Zn2SnGeO6 (R3, No. 146), biaxially strained by +1.5% in the (0001) plane, cell otherwise fixed by DFT-PBE => calculated band-gap energy 1.0 eV
copper zinc germanium selenide (I-4, No. 82), under uniaxial strain of -3% in the [110] direction by DFT-PBE => calculated band-gap energy 0.0 eV; vs lab value: unstrained Cu2ZnGeSe4 (I-4): band gap 1.38 eV (powder, diffuse reflectance)